DFT results

Experimentally, LaSb (Fm-3m) has a formation enthalpy of -261.1 kJ/mol (300 K, direct-reaction isoperibol calorimetry). Within DFT-PBEsol, LaSb (lanthanum antimonide) (P4/mmm) is found to have a ΔH_f of -1.08 eV atom⁻¹. Within r2SCAN+D3(BJ), C7H4Br2Se (P21/m) (remark: doubtful) is found to have a direction-averaged hole mass m_h (harmonic mean) of 3.031 m₀. In4NPSb2 (R3m) ((0001) in-plane biaxial strain of -3%) was studied in DFT-r2SCAN, where its electronic DOS in a window of about ±0.2 eV centered on the Fermi energy equals 0.174 states/eV per atom, its E(ε) − E(0) equals 16.11 meV/atom and its average in-plane stress (σ_xx + σ_yy)/2 (tensile > 0) equals -3.102 GPa. Within DFT-PBEsol, Ca2Ta2O7 (Fd-3m) (-1% uniaxial strain along [110]) is found to have a calculated band-gap energy of 2.34 eV. MgSiSr (Pnma) (+1% uniaxial deformation along [100]) was studied in DFT-HSE06, where its calculated band-gap energy equals 0.40 eV. Ag6Si2O7 (silver pyrosilicate) (P2/c) (+3% [010] uniaxial strain, lateral dimensions fixed) was studied in DFT-r2SCAN, where its mean NN distance equals 1.879 angstrom, its shortest Ag nearest-neighbour distance equals 2.183 angstrom and its d_max from Ag to its first coordination shell equals 2.579 angstrom. In3Al2P5 (C2/m) was studied in DFT-r2SCAN, where its electronic DOS in a window of about ±0.2 eV centered on the Fermi energy equals 0.402 states/eV per atom. Bi3In4SbSn4 (P-43m) (at a pressure of 1 GPa) was studied in DFT-PBEsol, where its volume equals 31.5 Å3/atom. Within HSE06+D3, CIF3 (trifluoroiodomethane) (Cmc2_1) (+1.5% biaxial strain in (010), no Poisson relaxation) is found to have a calculated E_g (direct) of 4.788 eV, an E(ε) − E(0) of -0.416 meV/atom and an average in-plane stress (σ_xx + σ_yy)/2 (tensile > 0) of 0.151 GPa. CdCs2O4Pb (P-1) was studied in DFT-PBEsol, where its ΔH_f equals -1.16 eV atom⁻¹. Within rev-vdW-DF2, Ga2K2S3Se (R3m) is found to have an electronic DOS in a window of about ±0.2 eV centered on the Fermi energy of 0.627 states/eV per atom. Within r2SCAN+D3(BJ), niobium trisulfide-I (P-1) ((001) in-plane biaxial strain of +0.8%) is found to have an E(ε) − E(0) of 1.152 meV/atom and an average in-plane stress (σ_xx + σ_yy)/2 (tensile > 0) of 1.365 GPa.